Within DFT-PBE, B2NAs in R3m (remark: without LO-TO splitting) is found to have a highest-frequency Γ mode without LO–TO splitting of 951 cm⁻¹.

Within PET-OMat-S (machine-learned potential), MnNbGa2 in Pmn21 (remark: not the ground state) is found to have a shear modulus (VRH average) of 43.56 GPa and an aggregate Young's modulus Y (VRH) of 117.5 GPa.

Within PW91, orthorhombic Ge1 Sn1 in Pmma, orthorhombic is found to have a theoretical band-gap energy of 0.00 eV.

rhombohedral C2 Si1 Ta1 in R3m, rhombohedral was studied in PET-OMAD-S (machine-learned potential), where its atomic volume equals 12.2 Å³/atom.

rhombohedral C1 Cd1 Ge1 O1 in R3m, rhombohedral was studied in SevenNet-0 (machine-learned potential), where its ΔHf equals 0.34 eV/atom.

GaP in P-6m2 was studied in GFN1-xTB (tight binding), where its bulk elastic modulus equals 74 GPa. Measurements on GaP (F-43m) find a bulk modulus of 89.3 GPa.

Within PET-OMat-S (machine-learned potential), orthorhombic Al1 As1 P1 Y1 in Pmm2, orthorhombic is found to have an atomic volume of 27.1 Å³/atom.

Within GFN1-xTB (tight binding), wurtzite BP in P63mc (-0.5% biaxial strain in the (0001) plane) is found to have an average electron effective mass of 0.54 mₑ. In the lab, unstrained BP (zincblende, F-43m) shows an electron mass of 0.67 m_e (300 K).

Within DFT-PBE, monoclinic Cs4 O4 Sn1 in C2/c, monoclinic is found to have a ΔHf of -1.47 eV/atom.

Within PET-OMat-S (machine-learned potential), rhombohedral Ca1 I1 N1 Zn1 in R3m, rhombohedral is found to have an atomic volume of 19.8 Å³/atom.

LiInO2 in R-3m was studied in DFT-PBEsol, where its lowest optical-branch frequency at the BZ center (negative for an imaginary mode) equals -121.2 cm⁻¹.

Within PBE+U, rhombohedral Mn1 O6 Ru2 in R-3m, rhombohedral is found to have a ΔHf of -1.46 eV/atom.

monoclinic Ge1 Si5 Sn2 in Cm, monoclinic (+0.8% uniaxial strain along [001]) was studied in DFT-PBEsol, where its theoretical band-gap energy equals 0.00 eV.

M-type LuTaO4 in C2/c (-1.5% biaxial strain in the (010) plane) was studied in DFT-PBE (remark: doubtful), where its strain energy equals 6.824 meV/atom.

Within DFT-PBE, orthorhombic Al1 Ba4 Fe1 Nb2 O12 in Amm2, orthorhombic (+4.5% uniaxial strain along [010], other dimensions held) is found to have a highest spin magnetic moment among all atomic sites of 3.902 μ_B, a strain energy of 19.18 meV/atom and a uniaxial stress (tension positive) of 9.420 GPa.

Within HSE06@PBE, monoclinic Al1 Ga7 N8 in Cm, monoclinic (-1.5% uniaxial strain along [010]) is found to have a theoretical Eg (direct) of 3.196 eV.

A 2D sheet of Pt1 S2 Se2 Zr1 was studied in DFT-r2SCAN (remark: doubtful), where its EA equals 4.89 eV.

Within optB88-vdW, pre-perovskite PbTiO3 in I4/m (+1% uniaxial strain along [110]) is found to have a strain energy of 0.415 meV/atom and a uniaxial stress (tension positive) of 0.881 GPa.

TiSi2O6 in C2 (+0.75% biaxial strain in the (001) plane) was studied in PET-MAD-S 1.6 (machine-learned potential), where its atomic volume equals 14.6 Å³/atom.

MgZn3O4 in Pm (at 4 GPa) was studied in GW (G0W0@PBE), where its theoretical band-gap energy equals 2.56 eV. As measured, Mg0.25Zn0.75O (alloy, wurtzite, P63mc) has a band gap of 3.8 eV (film, 300 K, optical absorption).

TiTaCo2Si2 in P21/m was studied in DFT-PBEsol, where its average DOS within approximately ±0.4 eV of the Fermi level equals 0.653 states/eV per atom.

TlCaCl3 in Pm-3m was studied in MACE-MPA-0 (machine-learned potential) (remark: without LO-TO splitting), where its highest-frequency Γ mode without LO–TO splitting equals 253 cm⁻¹.

Within DFT-PBEsol, hexagonal La2O3 (-1.5% biaxial strain in the (0001) plane) is found to have a theoretical band-gap energy of 3.79 eV. Experimentally, unstrained La2O3 (P-3m1) has a band gap of 6.0 eV (indirect, approximate).

Within DFT-PBEsol, hexagonal Ca2 H3 N1 O6 in P-62m, hexagonal (remark: doubtful: the cell is unstable against strain in DFT) is found to have an elastic stiffness coefficient c11 of 109.5 GPa, an elastic stiffness coefficient c12 of 68.03 GPa, an elastic stiffness coefficient c13 of 35.95 GPa, an elastic stiffness coefficient c33 of 134.9 GPa, an elastic stiffness coefficient c44 of -987.7 GPa and a shear modulus (VRH average) of 27.77 GPa.

monoclinic Mg1 N4 Si2 Zn1 in P2_1, monoclinic (-4.5% uniaxial strain along [001]) was studied in DFT-PBE, where its average electron effective mass equals 0.35 mₑ.

Within DFT-PBE, monoclinic Ba1 Sb6 Zr1 in C2/m, monoclinic (+1.2% biaxial strain in the (001) plane) is found to have a lattice parameter a of 15.46 angstrom, a unit cell dimension b of 4.357 angstrom, a c-axis lattice parameter of 9.576 angstrom, a crystal density of 6.086 g/cm³, an average nearest-neighbor distance ⟨dNN⟩ of 2.986 angstrom and a shortest center-to-vertex distance in the Sb coordination polyhedron of 2.872 angstrom.

cubic Ca1 Cl2 in Fm-3m, cubic was studied in DFT-PBEsol, where its lowest optical-branch frequency at the BZ center (negative for an imaginary mode) equals 158.6 cm⁻¹, its mean clamped-ion dielectric constant equals 3.224, its zero-frequency electronic refractive index (directional average) equals 1.796 and its refractive index difference ne − no equals 0.000. In experiments on Ca1 Cl2 (phase not stated), the refractive index is 1.52 (orthorhombic).

rhombohedral Bi1 Sb1 V3 in R-3m, rhombohedral (-0.5% biaxial strain in the (0001) plane) was studied in PET-OMat-S (machine-learned potential), where its strain energy equals 0.426 meV/atom and its direction-averaged in-plane stress σip (positive for tension) equals -0.760 GPa.

Within PET-OMAD-S (machine-learned potential), HfSn3Se8 in I-42m (+0.75% biaxial strain in the (001) plane) is found to have an atomic volume of 25.0 Å³/atom.

Within Buckingham (force field), fluorite TiO2 in Fm-3m is found to have an E − E_rutile of 193.7 meV/atom.

Within PBE+D3(BJ), trigonal Mo2 Se1 Te3 in P3m1, trigonal (+1% uniaxial strain along [11-20]) is found to have a ⟨ε⊥⟩ of -0.190 %.

Within DFT-PBEsol, tetragonal O8 Si3 Sn1 in P-4m2, tetragonal is found to have an average electron effective mass of 0.75 mₑ.